Within HSE, NaCl-type ZrS is found to have a volume of 17.4 Å³ per atom. Measurements on ZrS (P4/nmm) find a volume of 19.88 Å³/atom (diffraction).
Ga4SnSb2Te (Fmm2) (+2.4% biaxial strain in the (001) plane) was studied in Hartree-Fock, where its volume equals 31.9 Å³ per atom.
Within r2SCAN+D3(BJ), AuFeClBr3 (No. 1) is found to have a volume of 29.8 Å³ per atom.
Fe3CoNi2 (C2/m) was studied in SevenNet-0 (machine-learned potential), where its energy of formation equals -0.05 eV per atom.
Ti7Si4 (R-3m) was studied in EV93, where its density of states within about 0.4 eV of the Fermi level equals 0.949 states/eV per atom.
Within rMGGAC, Pb4H6Cl10Si4 (No. 2) (at a pressure of 1.5 GPa) is found to have a calculated smallest direct gap of 2.683 eV.
Within r2SCAN+D3(BJ), C6H4F4Br2P2 (No. 2) is found to have a hole mass (harmonic mean over directions) of 2.458 m_e.
Within GGA-PBEsol, NaHgSe (No. 12) is found to have a volume of 27.5 Å³ per atom.